MoNiAl10 (space group R-3) by HSE -> density of states within about 0.4 eV of the Fermi level 0.388 states/eV per atom
VBiO3 (space group Pnma), (100) surface, 8.4 Å film by r²SCAN -> ionization potential 4.0 eV
LaZr2Ir2 (space group I4/mmm) by PET-OMAD-S (machine-learned potential) -> volume 22 Å³ per atom
Y5Sb3 (space group P63/mcm), Pb dopant on a Sb site (PbSb), 1 in every 12 substituted by r²SCAN -> substitution energy 1.0 eV
Pt4PdNi3Ge8 (space group Cm), Cu dopant on a Ni site (CuNi) (site 3 of 3), 1 in every 6 substituted by HSE -> density of states within about 0.4 eV of the Fermi level 0.232 states/eV per atom
HfSn2SiO8 (space group Immm), neutral Sn vacancy (VSn), 24-atom supercell, referenced to the pure elements by r²SCAN -> formation energy 11.4 eV
Pt3O4 (space group Pm-3n), (111) slab, 6.4 Å slab by r²SCAN -> work function 5.6 eV
Li2TlMnBr6 (space group P-1), (100) slab, 10.4 Å slab by LDA (remark: doubtful: it includes the strain energy of another functional's geometry) -> surface energy 0.3 J/m²
SrCaRhAgN (space group Pmmm) by LDA -> transverse speed of sound in a polycrystal 2.709 km/s, elastic Debye temperature 335.4 K
Cd3STe2 (space group P3m1), (11-20) surface, 11.1 Å film by r²SCAN -> ionization potential 5.6 eV
Cs4AsI (space group R-3m) by r²SCAN -> computed gap between filled and empty levels 0.130 eV
V3Mo3Sb2 (space group R32), (10-10) slab, 8.1 Å slab by r²SCAN+SOC (remark: doubtful: it includes the strain energy of another functional's geometry) -> surface energy 2.1 J/m²
Ti2Mo2Rh (space group I4/mmm), Mn substituting for Mo, 1 in 10 by r²SCAN -> lattice constant a 3.102 Å, lattice constant c 15.67 Å, mean distance from the doped site to its 8 nearest neighbours 2.659 Å, change in volume per atom -1.273 %
KNa2SbCl6 (space group R3), Rb substituting for Na (site 1 of 2), 1 in 8 by HSE -> computed widest gap near the Fermi level 4.500 eV, computed gap between filled and empty levels 4.500 eV
Mg2TaN3 (space group C2/c) by HSE -> shortest distance between two atoms 1.913 Å
AgTeSe4 (space group P2/c), (110) slab, 7.9 Å slab by HISS -> computed band gap 0.0 eV
SrCrO4 (space group I41/a), V substituting for Cr, 12.5% V by BEEF-vdW -> computed widest gap near the Fermi level 2.304 eV, computed gap between filled and empty levels 0.117 eV [experiment: SrCrO4 (P21/c): optical gap 2.45 eV (taken as an indirect gap, at an unstated temperature, by optical absorption, on a single crystal)]
TiNb14Al (space group P4/mmm), neutral Nb vacancy (site 1 of 5), 32-atom cell by HSEsol -> density of states within about 0.4 eV of the Fermi level 0.956 states/eV per atom
ordered Si0.5Ge0.125Sn0.375 (space group P3m1), neutral Si vacancy (VSi) (site 3 of 4), 32-atom supercell, referenced to the pure elements by r²SCAN -> formation energy 1.9 eV
ordered Hf0.5Ti0.5Se2 (space group Pc) by r²SCAN -> hole mass (harmonic mean over directions) 0.332 m_e, energy of mixing from HfSe2 and TiSe2 in the Pca21 structure 10.67 meV/atom
ThCr2Si2-type LaCo2Si2 (space group I4/mmm), Pt substituting for Co, 1 in 10 by OFR2 (remark: doubtful: it includes the strain energy of another functional's geometry) -> substitution energy -0.7 eV
Zr2PtNi2 (space group P4/mbm), (100) slab, 10.3 Å slab by vdW-DF3-opt1 (remark: doubtful: it includes the strain energy of another functional's geometry) -> surface energy 2.4 J/m²
Pt4NiAg (space group P4/mmm) by HSE03 -> net magnetic moment 0.4 μB per atom
Sr2ZnO2I2, N dopant on an O site (NO) in a sheet, 1 in every 8 substituted by r²SCAN (remark: doubtful: the moment doesn't fit the electron count, so bands are partly filled on this k-mesh) -> net spin moment of the cell 0.778 μB, largest spin moment on one atom 0.542 μB
ZrRhAs (space group F-43m), (110) slab, 8.5 Å slab by GGA-PBEsol -> surface energy 1.9 J/m²
stannite Cu2CdSnSe4, Si dopant on a Sn site (SiSn), Si doping level: 20% by r²SCAN -> lattice constant a 5.825 Å, lattice constant c 11.37 Å, mean distance from the doped site to its 4 nearest neighbours 2.323 Å, change in volume per atom -1.816 %
HfVGa (space group P4/nmm), (100) slab, 9.2 Å slab by GGA-PBEsol -> density of states within about 0.2 eV of the Fermi level 1.078 states/eV per atom
NiCuAl2 (space group Fm-3m) by GGA-PBEsol -> density of states within about 0.2 eV of the Fermi level 0.229 states/eV per atom, mean Fermi velocity 10.20 10⁵ m/s, shear modulus (Hill average) 66.53 GPa, Young's modulus (Hill average) 174.6 GPa, elastic constant C11 192.0 GPa, elastic constant C12 136.1 GPa
MnBi2S4 (space group I41/amd), Ge substituting for Bi, 1 in 8 by GGA-PBEsol (remark: doubtful) -> net spin moment of the cell 0.001 μB, largest spin moment on one atom 3.898 μB
Rb2MnBr4 (space group I4/mmm), Cs dopant on a Rb site (CsRb), 1 in every 8 substituted by r²SCAN -> lattice constant a 5.342 Å, lattice constant c 17.09 Å, mean distance from the doped site to its 9 nearest neighbours 3.711 Å, change in volume per atom 1.011 %
LaPt2ZnSi (space group P4/nmm), neutral antisite Pt on the Si sublattice (PtSi), 30-atom supercell, referenced to the pure elements by GGA-PBEsol -> formation energy 0.9 eV
Mg14GaSn (space group Amm2) by HSE03 -> density of states within about 0.4 eV of the Fermi level 0.344 states/eV per atom